Calculated properties

According to DFT-r2SCAN, LiSc₂CF₃ [P6₃/mmc, hexagonal] has a volume of 12 Å³ per atom.
At the DFT-r2SCAN level, Zn4TeS3 [I-42m] (no spin) shows a volume of 22 Å³ per atom.
According to DFT-r2SCAN, Hf2CH2 [P-3m1] has a volume of 10 Å³ per atom.
At the DFT-r2SCAN level, Rb3(N3)Cl2 [C2/m] shows a volume of 29 Å³ per atom.
According to r2SCAN+rVV10, CaHF (calcium hydride fluoride) [F4̄3m, cubic] has a volume of 13 Å³ per atom.
At the DFT-r2SCAN level, KTaSe2 [P63/mmc] shows a volume of 23 Å³ per atom.
According to DFT (LDA), Cs₂Sn₂O₃ [R3̄m, rhombohedral] has a volume of 24 Å³ per atom. When Cs2Sn2O3 (Pnma) is measured, the volume is 26.63 Å³/atom (diffraction).
According to DFT-r2SCAN, Ba₂Y₅Mg₆ [P4/mmm, tetragonal] has a volume of 32 Å³ per atom.